- LiHoS2 [R-3m]: DFT-HSE06 (remark: 4f levels left out) calculated smallest direct gap 3.90 eV
- Hg3SnF6 [R-3]: r2SCAN with independent particles and HSE06's gap, at long wavelengths independent-particle birefringence Δn in the long-wavelength limit 0.692, index of refraction n(λ → ∞) at the independent-particle level 2.04
- ordered Na₀.₅Li₂.₅Sn [R3m]: DFT-PBEsol magnetic moment per atom 0.00 μB/atom
- SrPtBe intermetallic [P2₁3]: DFT-r2SCAN crystallographic density Dx 7.69 g/cm³, decomposition energy (negative if stable) 77 meV per atom, E_coh 4.40 eV atom⁻¹, density of states at the Fermi energy 0.49 per eV per atom
- YOBr3 [Cmc21]: r2SCAN+rVV10 with independent particles and HSE06's gap electronic contribution to the relative permittivity at the independent-particle level 4.29, spread of the absorption onset energy E_onset between polarisations 1.34 eV, maximum theoretical power conversion efficiency (PCE) of a solar absorber layer 500 nm thick 2.5 %, α(589 nm) 0.00 per μm
- SrCuSi [P63/mmc]: DFT-r2SCAN intrinsic (phonon-limited) resistivity along the easy transport direction at room temperature 15.15 μΩ cm, electrical resistivity anisotropy ratio (max/min) 28.38, phonon contribution to the resistivity at 77 K (Ziman formula, r2SCAN meta-GGA) 3.30 μΩ cm, temperature coefficient of the phonon-limited resistivity at room temperature in r2SCAN 0.369 % per K, Drude relaxation time at room temperature (r2SCAN) 9.3 fs, ħω_p (r²SCAN) 4.85 eV
- SrAl2Te4 [I422]: r2SCAN+rVV10 crystallographic density Dx 4.68 g/cm³, decomposition energy (negative if stable) 14 meV per atom
- TlInTe (thallium indium telluride) [P3̄m1], wavelength: 633, thickness: 10: r2SCAN+rVV10 C* value in CIELAB colour space 5, solar absorptance of a flat surface 47 %, visible light transmittance of a 10 nm thick film 12 %, hyperbolic bandwidth 0.00 eV
- SrCu₂As₂ (strontium copper arsenide) [I4/mmm]: DFT-PBEsol ΔHf -0.53 eV atom⁻¹
- CaBi₂Sb₂O₉ [Fmm2]: DFT-r2SCAN electron effective mass for density of states calculations 0.77 m_e, effective electron mass mn* in the direction of lowest mass 0.33 m_e, maximum directional electron effective mass 15.85 m_e, splitting between the lowest and next conduction bands at the conduction band minimum 1.66 eV, valence-band DOS effective mass 5.37 m_e, mh* along the lightest direction 1.63 m_e
- Mg₂Ir₃Si (magnesium iridium silicide) [P6₃/mmc]: DFT-PBEsol calculated electronic band gap 0.00 eV
- ThOTe [P4/nmm]: DFT-HSE06 calculated electronic band gap 1.42 eV [experiment: optical gap 1.45 eV (at an unstated temperature, by optical absorption, on a single crystal)]